Computed values

Calculations on RbCu2Sb2 in I4/mmm with r²SCAN+rVV10 yield a density of 6.41 g/cm³, an E_hull (compound itself excluded from the hull) of 77 meV atom⁻¹, a cohesive energy of 3.10 eV/atom and a density of states at the Fermi level of 0.30 per eV per atom.
Calculations on Ti2VPd in Fm-3m with r2SCAN yield a volume per atom of 15.4 A^3/atom.
Calculations on La₃NbO₄Br₆(101̄0) in P6₃/m, no. 176 with r²SCAN+rVV10 yield an ionization potential (semilocal DFT) of 7.94 eV and a semi-local DFT electron affinity (EA) of 5.29 eV.
Calculations on Zr in Fm3̄m, no. 225 with r2SCAN yield a K0 of 89 GPa. Experimentally, Zr (P63/mmc) has a bulk modulus of 94.7 GPa (300 K, isothermal).
Calculations on Mg7ZnGe8As12P4 in P1 with r²SCANh yield a net spin moment of 0.00 Bohr magnetons per atom.
With r²SCAN+rVV10, we obtain for Sr₄Nb₅O₁₅ in C2/m, no. 12 a formation energy of -3.18 eV/atom.
Calculations on Ba3GaO in Pm-3m with r2SCAN yield a largest atom-resolved magnetic moment of 0.32 μB, a spontaneous magnetization of 0.05 T, an absolute spin polarisation at the Fermi level of 39 % and an energy advantage of parallel spin alignment over the best alternative arrangement of 15 meV per magnetic atom.
Calculations on Sr₁₆OsV₇O₃₂ in Pmmm, no. 47 with r²SCAN+U yield a volume per atom of 13.3 A^3/atom.
Calculations on In24VAs7O56 in C2 with r2SCAN yield a density of 6.96 g/cm³, an E_hull (compound itself excluded from the hull) of 30 meV atom⁻¹ and a cohesive energy of 4.45 eV/atom.
Calculations on Hf₂₀Ag₃Sn₁₂Ge in P3̄1m, no. 162 with r2SCAN yield a density of 11.92 g/cm³, an E_hull (compound itself excluded from the hull) of 13 meV atom⁻¹, a cohesive energy of 5.42 eV/atom and a density of states at the Fermi level of 0.61 per eV per atom.
Calculations on LiBeP in P4/nmm, no. 129 with r2SCAN yield a volume per atom of 13.0 A^3/atom. When LiBeP (P4/nmm) is measured, the volume is 13.15 Å³/atom (diffraction).
Calculations on Hf₄O in Cmce, no. 64 with r2SCAN yield a modulus of rigidity (G) of 84 GPa and a Young modulus of 212 GPa.
Calculations on BaCu₉Ge₄ in I4/mcm, no. 140 with r2SCAN yield a volume per atom of 14.6 A^3/atom. In experiments on it, the volume is 14.91 Å³/atom (diffraction).
With r2SCAN, we obtain for Al₇Ru₈IrO₃₂ in P1̄, no. 2 a modulus of rigidity (G) of 114 GPa and a Young modulus of 295 GPa.
Calculations on Mn31VN32 in I4/mmm with r2SCAN yield a density of 6.23 g/cm³, a cohesive energy of 4.63 eV/atom and a density of states at the Fermi level of 0.313 per eV per atom.
Calculations on Cr₃RhN(110) in Pm3̄m, no. 221 with r2SCAN yield a WF of 3.79 eV.
With r²SCANh, we obtain for Ba₈Pt₈MoTe₇O₄₈ in P312, no. 149 a volume per atom of 15.3 A^3/atom.
With r2SCAN, we obtain for Y3GaS6 in Cmc21 a formation energy of -2.02 eV/atom.
With the study of a defect (r²SCAN, against HSE06's band edges), we obtain for the point defect Mnᵢ in Y₃BiO₆ in R3̄, no. 148 a mid-gap defect formation energy in the most favourable chemical-potential limit of 3.43 eV and an interstitial formation energy at mid-gap (elemental reference) of 1.21 eV.
Calculations on AgAl₃As₂Te₂(114) in P4̄m2, no. 115 with r2SCAN (remark: on (114), C next to Al, H to As) yield an EFS(CH₄ dissociation, adjacent fragments, r²SCAN) of 0.47 eV.
With the study of a defect (r²SCAN+rVV10, against HSE06's band edges), we obtain for the point defect Cu_Mg in ordered Mg₀.₈Cd₀.₂Se in P3m1, no. 156 a mid-gap defect formation energy in the most favourable chemical-potential limit of 0.47 eV.
Calculations on ordered Mg₀.₅Hg₀.₂₅Zn₀.₂₅Te in I4̄2m, no. 121 with r2SCAN yield a formation energy of -0.71 eV/atom.
With r²SCAN, against HSE06's band edges, we obtain for Mg on Ca's site in Ca2MgO3 in P-3m1 a donor level below the CBM of 5.16 eV and an energy separation between the deepest defect level and the nearest band edge of 0.57 eV.
Calculations on NbCd₈Zn₇Si₁₆P₃₂ in I4̄, no. 82 with r2SCAN (remark: the magnetic order is undecided) yield a net spin moment of 0.02 Bohr magnetons per atom.
Calculations on the (101) surface of ScIrAl in Pnma (slab: large) with learned potential, on a structure that it relaxed and DFT didn't yield a MLIP adsorption energy of H (MLIP-relaxed structure, no DFT relaxation) of -0.612 eV.
With r²SCAN+rVV10, we obtain for SnGeTe₃ in P3̄1m, no. 162 a calculated Eg of 0.00 eV.
With r2SCAN, we obtain for the (100) surface of Na2SrAl4Si4O16 in Iba2 a valence band maximum below the vacuum level of 6.77 eV.
With r²SCAN+U, we obtain for TiV₂O₄ in Cmmm, no. 65 a largest atom-resolved magnetic moment of 2.11 μB, a spontaneous magnetization of 0.00 T and an energy advantage of parallel spin alignment over the best alternative arrangement of -213.2 meV per magnetic atom.
Calculations on Ba₆Ca₂Ru₃TaO₁₈ in P3m1, no. 156 with HSE06 yield a calculated smallest valence-to-conduction band separation at the same k-point of 2.68 eV.
With RPBE, we obtain for Pd₂AgH₂(103) in I4/mmm, no. 139 a ΔE_H (RPBE) of 0.22 eV.
With r2SCAN, we obtain for Zr₄Ga₃Ge in Pmma, no. 51 a formation energy of -0.77 eV/atom.
Calculations on Na₂CN₂ in C2/m, no. 12 with r²SCAN+rVV10, without spin-orbit coupling, averaged at 300 K, over all directions yield a ⟨mh*⟩ of 3.47 m_e.